DFT results

ordered Cs0.5Rb1.5Se (P-4m2), on the lattice of CsRb3S2 by vdW-DF -> calculated smallest direct gap 1.841 eV
RbBaSrO6I (R3) by hybrid DFT (HSE06) -> calculated smallest direct gap 4.024 eV
ZnTl2Cl2 (I4/mmm), on the lattice of HgTl2Cl2 by DFT (LDA) -> calculated smallest direct gap 2.346 eV
NaGaAs (C2/m), +2.25% shear strain between [001] and [010] by rSCAN -> calculated smallest direct gap 0.709 eV
HfSiC2 (P3m1), +0.5% uniaxial strain along [0001] by OFR2 -> calculated smallest direct gap 1.337 eV
wurtzite CdS (P63mc), at 6 GPa by DD-r2SCANH -> calculated smallest direct gap 2.792 eV; vs observed: CdS (P63mc) at ambient pressure: band gap 2.42 eV (bulk)
NaTaF6 (P42/mcm) by BLYP -> calculated smallest direct gap 6.294 eV
CsK2Rb2F5 (C2/m), -3% uniaxial strain along [001] by revPBE0 -> calculated smallest direct gap 8.819 eV
zinc indium selenide (P-42m), -2% biaxial strain in the (001) plane by hybrid DFT (HSE06) -> calculated smallest direct gap 1.884 eV, energy relative to the unstrained cell 3.896 meV/atom, mean in-plane stress, positive in tension -1.168 GPa; vs observed: unstrained ZnIn2Se4 (alloy, I-42m): smallest direct gap 1.82 eV
tellurium (P3121) by hybrid DFT (HSE06) -> calculated smallest direct gap 1.080 eV; vs observed: band gap 0.33 eV (298 K)
ScGaAl2N4 (Cmmm), +0.75% uniaxial strain along [100] by TM -> calculated smallest direct gap 2.308 eV
Ba2Y2O5 (C2/m) by r2SCAN+SOC -> calculated smallest direct gap 3.519 eV
LiSr2NSe (P4/mmm) by DFT (PBEsol) (remark: doubtful: the gap is so narrow that the bands may be crossed or inverted) -> calculated smallest direct gap 0.265 eV
NaIn2I3 (Immm) by hybrid DFT (HSE06) -> calculated smallest direct gap 2.496 eV
Cs4RbCuO2Se (P4/mmm) by DD-r2SCANH+SOC -> calculated smallest direct gap 3.290 eV
GaAl2Sb3 (P31m) by hybrid DFT (HSE06) -> calculated smallest direct gap 1.153 eV
ordered K2Sr2As0.5P0.5Bi (I4mm) by DFT (PBEsol) -> calculated smallest direct gap 0.743 eV
K2MgGeCl6 (R-3) by DD-r2SCANH -> calculated smallest direct gap 5.922 eV
ordered In0.4Al0.6P (I-4m2), at 1 GPa by hybrid DFT (HSE06) -> calculated smallest direct gap 2.296 eV
ordered Mg0.5Hg0.5S (P3m1), +2.25% uniaxial strain along [1-100], other dimensions held by hybrid DFT (HSE06) -> calculated smallest direct gap 1.431 eV, energy relative to the unstrained cell 3.270 meV/atom, uniaxial stress, positive in tension 1.903 GPa
KMgBiBr6 (P312) by r2SCAN0 -> calculated smallest direct gap 5.370 eV
alpha-calcium fluoride, on the lattice of CdF2 by hybrid DFT (HSE06) -> calculated smallest direct gap 9.879 eV; vs observed: unstrained CaF2 (Fm-3m): smallest direct gap 12.1 eV (far-UV reflectance)
ZnGa2SeSTe2 (P1) by hybrid DFT (HSE06) -> calculated smallest direct gap 2.163 eV
ordered In0.5Ga0.5BP2 (Amm2) by mBEEF -> calculated smallest direct gap 0.892 eV